Benchmark for monazite-type LaVO4

Volume: experiment: 13.91 Å³/atom (diffraction); 13.90 Å³/atom (293 K, diffraction) | calculated: HSE06 hybrid DFT 13.91 Å³/atom; DFT (PBEsol) 13.61 Å³/atom; r2SCAN meta-GGA 13.93 Å³/atom; B3LYP 14.37 Å³/atom; DFT-LDA 13.19 Å³/atom; optB88-vdW 14 Å³/atom; MS2 13.78 Å³/atom; BLYP 14.79 Å³/atom; RPBE 14.77 Å³/atom; PBE0 13.9 Å³/atom; revTPSS 13.91 Å³/atom; vdW-DF2 14.92 Å³/atom; r2SCAN+U 13.93 Å³/atom; DFT (PBE) 14.24 Å³/atom
Thermal expansion at 300 K: experiment: 9.74 10⁻⁶/K (303 to 1173 K, high-temperature powder XRD) | calculated: r2SCAN meta-GGA 8.2 10⁻⁶/K
Bulk modulus: experiment: 106 GPa (equation of state); 99 GPa (equation of state) | calculated: r2SCAN meta-GGA 105 GPa; r2SCAN+U 105 GPa
Highest zone-center phonon (calculated without LO-TO splitting): experiment: 882 cm⁻¹ (single crystal, polarized Raman); 881 cm⁻¹ (monazite, infrared); 874.1 cm⁻¹ (monoclinic monazite, powder, 300 K, Raman spectroscopy) | calculated: vdW-DF-cx 881 cm⁻¹; r2SCANh 914 cm⁻¹; optB88-vdW 873 cm⁻¹; HSE06 hybrid DFT 920 cm⁻¹; BLYP 849 cm⁻¹; PET-OMat, harmonic, on a structure that the potential relaxed and DFT didn't 863 cm⁻¹; optB86b-vdW 876 cm⁻¹; B3LYP 900 cm⁻¹; DFT (PBE) 865 cm⁻¹; BEEF-vdW 856 cm⁻¹; DFT-LDA 902 cm⁻¹; DFT (PBEsol) 885 cm⁻¹; PBE0 922 cm⁻¹; r2SCAN meta-GGA 897 cm⁻¹
Band gap: experiment: 3.5 eV (monoclinic monazite, powder) | calculated: PBE0 6.05 eV; GW (G0W0@r2SCAN) 5.72 eV; HISS, on the r2SCAN structure 5.87 eV; r2SCAN+D3 3.95 eV; PBEsol-1/2, on the r2SCAN structure 4.56 eV; HSE06 hybrid DFT 5.15 eV; DFT (PBEsol) 3.53 eV; TASK, on the r2SCAN structure 4.31 eV; r2SCAN0 6.40 eV; rev-vdW-DF2 3.48 eV; DFT-LDA 3.57 eV; r2SCAN meta-GGA 3.94 eV; r2SCAN with spin-orbit coupling, on the r2SCAN structure 3.94 eV; DFT (PBE) 3.48 eV